First-principles data

Task: estimate the PET-OMAD-S (machine-learned potential) result for Cd2Zn4S5Te (space group P3, No. 143).
Answer: shear modulus (Hill average) 25.33 GPa, Young's modulus (Hill average) 67.22 GPa, elastic constant C11 100.6 GPa, elastic constant C12 50.92 GPa, elastic constant C13 40.53 GPa and elastic constant C33 118.0 GPa

Task: estimate the PET-OMat-S (machine-learned potential) result for CsNa2BiSe4 (space group I-42m, No. 121).
Answer: shear modulus (Hill average) 6.43 GPa, Young's modulus (Hill average) 16.94 GPa, elastic constant C11 32.22 GPa, elastic constant C12 15.18 GPa, elastic constant C13 9.47 GPa and elastic constant C33 16.63 GPa

Experimentally, CoSi (P213) has a C11 of 345.3 GPa (single crystal, 300 K), a C12 of 131.3 GPa (single crystal, 300 K) and a C44 of 115.9 GPa (single crystal, 300 K).
Q: What does HSE06 hybrid DFT give for B20 CoSi (space group P213)?
A: The shear modulus (Hill average) is 134.8 GPa, the Young's modulus (Hill average) is 343.3 GPa, the elastic constant C11 is 425.1 GPa, the elastic constant C12 is 166.9 GPa, the elastic constant C44 is 138.7 GPa and the Poisson's ratio (Hill average) is 0.274.

Q: What does PET-OMat-S (machine-learned potential) give for MnFe3PtNi3 (space group P-4m2, No. 115)?
A: The shear modulus (Hill average) is 120.5 GPa, the Young's modulus (Hill average) is 307.2 GPa, the elastic constant C11 is 342.1 GPa, the elastic constant C12 is 215.4 GPa, the elastic constant C13 is 169.2 GPa and the elastic constant C33 is 282.8 GPa.

Q: What does MACE-MPA-0 (machine-learned potential) give for Mn4Fe3Al (space group Immm, No. 71)?
A: The shear modulus (Hill average) is 68.41 GPa, the Young's modulus (Hill average) is 176.8 GPa, the Poisson's ratio (Hill average) is 0.293, the longitudinal speed of sound in a polycrystal is 5.556 km/s, the transverse speed of sound in a polycrystal is 3.008 km/s and the elastic Debye temperature is 444.4 K.

Q: What does PET-MAD-S 1.6 (machine-learned potential) give for TaNb2N3 (space group R32, No. 155)?
A: The shear modulus (Hill average) is 209.7 GPa, the Young's modulus (Hill average) is 495.8 GPa, the elastic constant C11 is 511.5 GPa, the elastic constant C12 is 134.2 GPa, the elastic constant C13 is 100.4 GPa and the elastic constant C33 is 656.3 GPa.

Q: What does PET-MAD-S 1.6 (machine-learned potential) give for Ti2TaRu3 (space group Cmmm, No. 65)?
A: The shear modulus (Hill average) is 91.59 GPa, the Young's modulus (Hill average) is 231.7 GPa, the Poisson's ratio (Hill average) is 0.265, the longitudinal speed of sound in a polycrystal is 5.182 km/s, the transverse speed of sound in a polycrystal is 2.930 km/s and the elastic Debye temperature is 393.0 K.

Task: estimate the SevenNet-l3i5 (machine-learned potential) result for PdTl6 (space group P4/mmm).
Answer: shear modulus (Hill average) 3.98 GPa, Young's modulus (Hill average) 11.41 GPa, elastic constant C11 34.19 GPa, elastic constant C12 30.35 GPa, elastic constant C13 25.17 GPa and elastic constant C33 33.10 GPa

Task: estimate the SevenNet-l3i5 (machine-learned potential) result for ordered Zn0.5Cd0.5O2 (space group P2_1/c, No. 14).
Answer: shear modulus (Hill average) 41.01 GPa, Young's modulus (Hill average) 110.2 GPa, Poisson's ratio (Hill average) 0.344, longitudinal speed of sound in a polycrystal 5.450 km/s, transverse speed of sound in a polycrystal 2.661 km/s and elastic Debye temperature 393.7 K

Task: estimate the PET-MAD-S 1.6 (machine-learned potential) result for ordered HgS0.25Se0.5Te0.25 (space group I-42m, No. 121).
Answer: shear modulus (Hill average) 12.83 GPa, Young's modulus (Hill average) 35.24 GPa, elastic constant C11 55.03 GPa, elastic constant C12 41.66 GPa, elastic constant C13 42.03 GPa and elastic constant C33 54.94 GPa

In the lab, TiO2 (P42/mnm) shows a longitudinal speed of sound of 9.26 km/s (Voigt-Reuss-Hill average of measured elastic constants). In the lab, TiO2 (phase not stated) shows a Young's modulus of 283 GPa (298 K, isotropic average from single-crystal elastic constants). In the lab, TiO2 (rutile, P42/mnm) shows a shear modulus of 113.6 GPa (298 K), a Poisson's ratio of 0.27 (isotropic average) and a transverse speed of sound of 5.138 km/s (single crystal, 298 K, Hill average from single-crystal constants, ultrasonic pulse). In the lab, TiO2 (tetragonal) shows a Debye temperature of 760 K (single crystal).
Task: estimate the MACE-MPA-0 (machine-learned potential) result for titania-II.
Answer: shear modulus (Hill average) 73.13 GPa, Young's modulus (Hill average) 194.2 GPa, Poisson's ratio (Hill average) 0.328, longitudinal speed of sound in a polycrystal 8.257 km/s, transverse speed of sound in a polycrystal 4.182 km/s and elastic Debye temperature 635.9 K

Q: What does r2SCAN meta-GGA give for Sc3FeO6 (space group R-3, No. 148) (remark: not the ground state)?
A: The shear modulus (Hill average) is 82.39 GPa, the Young's modulus (Hill average) is 215.5 GPa, the elastic constant C11 is 313.2 GPa, the elastic constant C12 is 117.9 GPa, the elastic constant C13 is 140.7 GPa and the elastic constant C33 is 257.3 GPa.

Task: estimate the PET-OMat-S (machine-learned potential) result for W2MoSi2 (space group P4/mbm).
Answer: shear modulus (Hill average) 79.47 GPa, Young's modulus (Hill average) 213.3 GPa, elastic constant C11 296.8 GPa, elastic constant C12 188.1 GPa, elastic constant C13 193.2 GPa and elastic constant C33 284.6 GPa

Q: What does MACE-MPA-0 (machine-learned potential) give for Ta4AlSn (space group I422, No. 97)?
A: The shear modulus (Hill average) is 68.48 GPa, the Young's modulus (Hill average) is 187.0 GPa, the elastic constant C11 is 311.7 GPa, the elastic constant C12 is 211.3 GPa, the elastic constant C13 is 177.0 GPa and the elastic constant C33 is 334.9 GPa.

Task: estimate the PET-OMAD-S (machine-learned potential) result for CaPb2Te3 (space group P-3m1, No. 164).
Answer: shear modulus (Hill average) 21.39 GPa, Young's modulus (Hill average) 53.43 GPa, elastic constant C11 62.72 GPa, elastic constant C12 16.32 GPa, elastic constant C13 27.68 GPa and elastic constant C33 50.68 GPa

Q: What does PET-OMat-S (machine-learned potential) give for FePTe (space group P2_1/c, No. 14)?
A: The shear modulus (Hill average) is 101.1 GPa, the Young's modulus (Hill average) is 242.7 GPa, the Poisson's ratio (Hill average) is 0.201, the longitudinal speed of sound in a polycrystal is 6.167 km/s, the transverse speed of sound in a polycrystal is 3.773 km/s and the elastic Debye temperature is 485.0 K.